Crystal & Space group & Method & Result & expt. \\
\hline
GeS2Sn & Pm, No. 6 & optB86b-vdW & density ρ 4.76 g/cm³ & - \\
jervisite (NaO6ScSi2) & - & GGA-PBE & volume per atom 11.8 Å^3/atom & volume = 11.38 Å³/atom (diffraction) \\